Computed values

At the EAM (force field) level, WMo8 (I4/mmm) shows an isotropic shear modulus μ (Hill approximation) of 126.9 GPa, a Young's modulus (Voigt–Reuss–Hill average) of 329.9 GPa, a C11 of 464.1 GPa, a C12 of 179.7 GPa, a C13 of 179.7 GPa and a C33 of 464.1 GPa.
At the optB86b-vdW level, Ta2TiN3 (Amm2) shows an average DOS within approximately ±0.2 eV of the Fermi level of 0.512 states/eV per atom.
According to HSE06, TiMo$_2$Si$_2$C$_5$ (R3m) (+2% biaxial strain in the (0001) plane, other dimensions held) has an average DOS within approximately ±0.2 eV of the Fermi level of 0.330 states/eV per atom, an E$_{strained}$ − E$_{unstrained}$ of 14.24 meV per atom and a mean in-plane stress (negative in compression) of 9.414 GPa.
At the LDA level, chalcopyrite ZnSnAs$_2$ (I$\bar{4}$2d) shows a formation energy per atom of -0.15 eV/atom. When it is measured, the formation enthalpy is -58.6 kJ/mol.
According to PET-OMat-S (machine-learned potential), CaMgGe (F$\bar{4}$3m) has a formation energy per atom of -0.49 eV/atom.
According to TM, BaCaNiSbO6 (F-43m) (remark: doubtful: the cell and its end members may not have kept one structure) has an energy of mixing ΔE$_{mix}$ (reference states: Ba$_2$NiSbO$_6$ and Ca$_2$NiSbO$_6$, both in space group Fm$\bar{3}$m) of 19.14 meV per atom.
At the LDA level, Al$_4$As$_3$Sb (Amm2) shows an effective mass of electrons of 0.12 m₀.
At the PBEsol level, Sc4RhIn (P4/mmm) shows a formation energy per atom of -0.46 eV/atom.
At the PBEsol level, corundum Ir$_2$O$_3$ (remark: without LO-TO splitting) shows a highest phonon wavenumber at q = 0 (without LO–TO splitting) of 621 cm-1.
According to PBEsol+DMFT, HfNbCN (I4$_1$md) has a largest persistent d-electron local moment in the paramagnet of 0.063 μB, a largest equal-time local magnetic moment of any d shell of 1.642 μB and a QP mass enhancement of 1.066.
According to r²SCAN, TaHfWMo (F$\bar{4}$3m) (remark: without LO-TO splitting) has a highest phonon wavenumber at q = 0 (without LO–TO splitting) of 195 cm-1.
According to r²SCAN, Mg2VAs3 (Cmc21) has a V/N of 25.0 Å³/atom.
According to r²SCAN, K$_2$OsZnC$_6$N$_6$ (Fm$\bar{3}$m) has a V/N of 18.6 Å³/atom.
According to HSE06, Ba$_5$SrTe$_2$Se$_4$ (C2/m) has a wavenumber of the lowest-lying optical phonon at the Brillouin zone centre (negative if imaginary) of 49.61 cm-1.
At the r²SCAN+rVV10 level, V$_3$CrSe$_8$ (P$\bar{3}$m1) (remark: doubtful: two programs disagree under rVV10) shows a net magnetic moment μ of 0.46 μ_B/atom.
At the SOGGA level, BaCd$_2$AgSi (I4mm) shows a V/N of 23.5 Å³/atom.
According to PBEsol, LiAg$_2$Ge (Fm$\bar{3}$m) has a room-temperature resistivity of 11.5 μΩ cm.
According to PET-OMat-S (machine-learned potential), CoCuPd$_8$ (Cmmm) has an isotropic shear modulus μ (Hill approximation) of 55.10 GPa, a Young's modulus (Voigt–Reuss–Hill average) of 148.2 GPa, a Poisson's ratio (Hill) of 0.344, a longitudinal acoustic velocity (polycrystalline average) of 4.579 km s⁻¹, a transverse sound velocity v$_t$ of the polycrystalline aggregate of 2.230 km s⁻¹ and a Debye temperature from elastic constants of 305.2 K.
According to v2-sregTM, C16 Zr2Ni (I4/mcm) (+1.5% uniaxial strain along [110]) has an average DOS within approximately ±0.2 eV of the Fermi level of 1.030 states/eV per atom.
At the r²SCAN level, CaO (P6$_3$/mmc) (remark: without LO-TO splitting) shows a highest phonon wavenumber at q = 0 (without LO–TO splitting) of 535 cm-1. Experimentally, CaO (Fm-3m) has a highest zone-centre phonon of 311 cm⁻¹.
At the r²SCAN level, Mg4PtCuGe2 (P-6m2) shows an average DOS within approximately ±0.2 eV of the Fermi level of 0.311 states/eV per atom.
At the PBEsol level, Li$_2$ClI (I$\bar{4}$2d) (+1.5% biaxial strain in the (001) plane) shows a wavenumber of the lowest-lying optical phonon at the Brillouin zone centre (negative if imaginary) of 56.52 cm-1, a mean high-frequency relative permittivity of 3.016, a direction-averaged n(0) of 1.737 and a birefringence Δn (n$_e$ − n$_o$) of 0.007.
According to TASK, Sr2ScSbO6 (I4/m) (+0.8% biaxial strain in the (110) plane) has a computed minimum direct band gap of 4.830 eV.
At the MN15-L level, LaTlSe$_2$ (P6$_3$/mmc) shows an effective mass of electrons of 0.61 m₀.